Computed values

MgNd2 in Cmcm, orthorhombic | r2SCAN+rVV10 | formation energy -0.08 eV/atom
Ag2SiSeS2 in Cmc21, orthorhombic | HSE06+D3 | formation energy -0.40 eV/atom
NpCuTe2 in P21/c, monoclinic | DFT (r2SCAN) | formation energy -0.92 eV/atom
Mg3Nb2O8 in C2/c | r2SCAN+U | formation energy -3.08 eV/atom
zinc selenide (ZnSe) in P63mc, hexagonal | hybrid DFT (HSE06) | formation energy -0.87 eV/atom [observed: ZnSe (F-43m): formation enthalpy = -163.18 kJ/mol]
Zn4B6O12Se in I-43m | DFT (r2SCAN) | formation energy -2.23 eV/atom
LiSrSb2 in P4/nmm | r2SCAN+rVV10 | formation energy -0.77 eV/atom
vanadium dioxide(B) | r2SCAN+U | formation energy -2.46 eV/atom [observed: VO2 (P21/c): formation enthalpy = -713.8 kJ/mol (298 K, Kubaschewski thermochemical tables)]
Er2K2B2TeO10 in P21/c, monoclinic | DFT (r2SCAN) | formation energy -2.67 eV/atom
ordered Mg0.75Hg0.25S in P-43m, cubic | hybrid DFT (HSE06) | formation energy -1.24 eV/atom
NaBaYB2O6 in R-3, rhombohedral | DFT (r2SCAN) | formation energy -3.02 eV/atom
ZnSr2S3 in Pnma, orthorhombic | r2SCAN+rVV10 | formation energy -1.96 eV/atom
Sc5S2 in C2/c, monoclinic | DFT (r2SCAN) | formation energy -1.12 eV/atom
ScTe2 in Immm, orthorhombic | r2SCAN+U+rVV10 | formation energy -1.15 eV/atom
GaPt4Ni3 in I4/mmm, tetragonal | DFT (r2SCAN) | formation energy -0.29 eV/atom
GaZn2AgS4 in I-42m, tetragonal | DFT (r2SCAN) | formation energy -0.80 eV/atom